First-principles data

In the lab, Zr2Ga (I4/mcm) shows a volume of 20.39 Å³/atom (diffraction). At the r2SCAN level, Zr2Ga [I4/mcm] shows a cell volume per atom of 20.4 A^3/atom.

Measurements on unstrained KLaS2 (R-3m) find a volume of 28.79 Å³/atom (300 K, diffraction). According to PBEsol+D3, KLaS2 [R-3m] (-1.5% uniaxial strain along [1-100]) has a cell volume per atom of 27.8 A^3/atom.